First-principles data

When Ga<sub>6</sub>InP<sub>6</sub>Sb in R3m is calculated with PBEsol, the mean atomic volume is 22 A^3/atom. When tetragonal HfO<sub>2</sub> (uniaxial [110] strain of -0.8%) is calculated with PBEsol, the mean atomic volume is 11 A^3/atom. As measured, unstrained HfO2 (P21/c) has a volume of 11.53 Å³/atom (diffraction). When LaNiCuSi2 in P4/nmm (+1% biaxial strain in the (001) plane) is calculated with r2SCAN, the mean atomic volume is 17 A^3/atom. We ran PBEsol on MnPt<sub>4</sub>Cd<sub>3</sub> in Pmmm and found that its mean atomic volume is 16 A^3/atom. We ran HSE06+D3 on C<sub>6</sub>H<sub>4</sub>BBrO<sub>2</sub> in C2/c ((001)-plane biaxial strain: -0.75%) and found that its mean atomic volume is 12 A^3/atom. Experimentally, unstrained C6H4BBrO2 (C2/c) has a volume of 12.09 Å³/atom (120 K, diffraction). We ran PBEsol on Ir<sub>4</sub>As<sub>4</sub>Te<sub>3</sub>Se in R3 and found that its mean atomic volume is 19 A^3/atom. When TiNi<sub>2</sub>Ga in P4/mmm is calculated with r2SCAN, the mean atomic volume is 13 A^3/atom. Experimentally, TiNi2Ga (Fm-3m) has a volume of 12.71 Å³/atom (diffraction). When ZnFe<sub>2</sub>Se<sub>4</sub> in C2/m is calculated with vdW-DF2, the mean atomic volume is 21 A^3/atom.